Calculated properties

[MACE-MPA-0 (machine-learned potential)] rhombohedral LaKTe₂ [No. 166], ε_[11̄00] = +2%, uniaxial: volume = 40 Å³ per atom [lab value: unstrained LaKTe2 (R-3m): volume = 38.36 Å³/atom (diffraction)]
[DFT (PBE)] CaCu5-type LaCo5 [P6/mmm]: density of states within about 0.2 eV of the Fermi level = 1.678 states/eV per atom, spin polarisation near the Fermi level = -81.15 %, largest spin moment on one atom = 1.498 μB [lab value: ordered moment = 1.6 μB (for Co, 293 K, time-of-flight neutron powder diffraction)]
[DFT (PBEsol)] monoclinic MgNa₂GeO₄ [No. 12], (001) biaxial strain, ε = -1.5%: lattice constant a = 10.65 Å, lattice constant b = 2.944 Å, lattice constant c = 5.207 Å, density = 4.272 g/cm³, mean distance to the nearest neighbour = 2.037 Å, shortest distance from Ge to its first shell of neighbours = 1.892 Å
[r2SCAN meta-GGA] cubic Laves phase Mo₂Zr, (001) biaxial strain, ε = -0.8%: lowest optical phonon at the zone centre (negative if imaginary) = 170.1 cm⁻¹
[DFT-LDA] monoclinic V₂MnO₆ [No. 12]: net moment = 0.6 μB per atom
[DFT (PBEsol)] HfZrSiGeO8 [Imm2]: computed smallest direct gap = 1.441 eV
[DFT (PBE)] tetragonal Sn₂LaKO₆ [No. 123]: computed smallest direct gap = 2.132 eV
[DFT (PBE)] HGaO2 [Pnnm]: computed band gap = 3.1 eV [lab value: HGaO2 (α, Pnma): optical gap = 5.27 eV (direct allowed transition, sol-gel dip-coated film on quartz, UV-VIS absorption)]
[PET-OMat-S (machine-learned potential)] orthorhombic GeBi₂SeTe₃ [No. 44] (remark: without LO-TO splitting): top optical phonon = 172 cm⁻¹
[DFT (PBEsol)] SiGe3 [P-4m2], +1.2% biaxial strain in the (001) plane: energy relative to the unstrained cell = 2.709 meV/atom, mean in-plane stress, positive in tension = 1.608 GPa
[DFT (PBE)] pyrochlore Sn₂Gd₂O₇, (001) biaxial strain, ε = -4.5%: volume = 13 Å³ per atom
[DFT (PBE)] orthorhombic NbVO₄ [No. 65], ε_[010] = +2%, uniaxial: longest distance from V to its first shell of neighbours = 2.070 Å, mean transverse strain = -0.309 %